- gallium nitride: GFN1-xTB (tight binding) cell volume per atom 13.0 Å³ per atom [lab value: volume = 11.52 Å³/atom (diffraction)]
- NaNiSe2 in C2/c, +2% biaxial strain in the (001) plane: DFT-PBE average DOS within approximately ±0.2 eV of the Fermi level 0.832 states/eV per atom, strain energy 2.933 meV per atom, average of the two in-plane principal stresses (tension taken as positive) 0.964 GPa
- Mn3FeNi4 in P4/mmm, +2% biaxial strain in the (001) plane: DFT-PBEsol average DOS within approximately ±0.2 eV of the Fermi level 0.820 states/eV per atom, near-E_F spin polarization -60.28 %, highest spin magnetic moment among all atomic sites 3.434 Bohr magnetons, strain energy 2.102 meV per atom, average of the two in-plane principal stresses (tension taken as positive) 1.159 GPa
- Ca₂FeNi₃O₈ in Pc: PBE+U formation energy per atom -1.81 eV per atom
- La2Ti2O7 in Cmc21, -1.5% biaxial strain in the (010) plane: HSEsol computed minimum direct band gap 4.442 eV [lab value: unstrained La2Ti2O7 (layered perovskite, P21): band gap = 4.05 eV (powder, UV-Vis diffuse reflectance)]
- Mo₆Cu₇ in R-3m, biaxial ε_∥ = +2%, (0001) plane: EAM (force field) strain energy 11.69 meV per atom, average of the two in-plane principal stresses (tension taken as positive) 6.606 GPa
- bct tin in I4/mmm: WC+SOC average DOS within approximately ±0.4 eV of the Fermi level 0.546 states/eV per atom
- Ru₄Cu₃Al₃ in C2/m, biaxial ε_∥ = -1.5%, (001) plane: DFT (LDA) computed band gap E_g 0.00 eV